DFT results

PtCo2Ni (space group P4/mmm) was studied in PBE, where its c-axis Drude plasma frequency equals 6.544 eV, its (ρλ)_avg over directions equals 6.444 10⁻¹⁶ Ω m², its in-plane ρ_0 × λ (⊥ c) equals 6.633 10⁻¹⁶ Ω m² and its ρλ figure of merit for c-axis transport equals 6.095 10⁻¹⁶ Ω m².
vacancy-ordered double perovskite K2PtBr6 (+3% biaxial strain parallel to (001)) was studied in PBE, where its theoretical band-gap energy equals 0.77 eV.
TiWO5 (space group Pm, #6) (under 7.5 GPa) was studied in PBEsol, where its largest W–ligand distance in the first coordination shell equals 2.080 Å and its ΔV/V_0 equals -4.410 %.
MnZnO2 (space group Pmc2_1, #26) (-3% equibiaxial strain in (001), other strain components zero) was studied in PBE, where its net magnetic moment μ equals 1.25 μB/atom.
Within PET-OMat-S (machine-learned potential), GaB2N2Sb (space group P3m1, #156) is found to have an enthalpy of formation of 0.32 eV atom⁻¹.
Within PBEsol, Ru3Co (space group Pmm2, #25) is found to have a volume of 12.6 Å3/atom.
Within PBE+D3, ordered Mg0.25Cd0.25Zn0.5O (space group Imm2, #44) (remark: doubtful: the cells may differ in a second way, such as a distortion that only some of them made, so their differences needn't come from the stated change) is found to have a theoretical band-gap energy of 0.29 eV.
ordered Sb2Se0.5Te2.5 (space group Cm, #8) (under 1 GPa) was studied in r2SCAN+rVV10, where its theoretical band-gap energy equals 0.23 eV.
An ultrathin sheet of CrCl3 (lattice fixed to that of CrBr3) was studied in HSEsol, where its maximum atom-resolved spin moment equals 2.985 μB.
Experimentally, WO2 (P21/c) has a volume of 11.09 Å³/atom (diffraction). Within r2SCAN, rutile WO2 (space group P42/mnm) is found to have a volume of 11.1 Å3/atom.
Fe2Pt3Ni3 (space group P4mm) was studied in PBE (remark: doubtful: it includes the strain energy of another functional's geometry), where its enthalpy of formation equals -0.14 eV atom⁻¹.
ordered PtGe0.25Si0.75 (space group Pm, #6) (under uniaxial strain of +0.5% in the [010] direction) was studied in PBE, where its electronic density of states near the Fermi level (within about 0.2 eV) equals 0.244 states/eV per atom, its strain energy equals 0.188 meV atom⁻¹ and its applied uniaxial stress (σ > 0 for tension) equals 0.638 GPa.
SnGeSi4O12 (space group C2, #5) (+2% biaxial strain parallel to (001)) was studied in rigid-ion Morse (force field), where its strain energy equals 2.677 meV atom⁻¹ and its ⟨σ_∥⟩ (tension positive) equals 1.463 GPa.
Within PBE, MnFe2CoNi2 (space group P2/m, #10) (under uniaxial strain of +1.6% in the [010] direction) is found to have a largest Co–ligand distance in the first coordination shell of 2.923 Å and an average strain perpendicular to the loading direction of -0.600 %.
Within PBE, Fe3C2 (space group I4/mmm, #139) (+1.5% equibiaxial strain in (001), other strain components zero) is found to have a theoretical band-gap energy of 0.00 eV.
An ultrathin sheet of InS (lattice fixed to that of InSe) was studied in PBEsol, where its ionization energy equals 6.17 eV.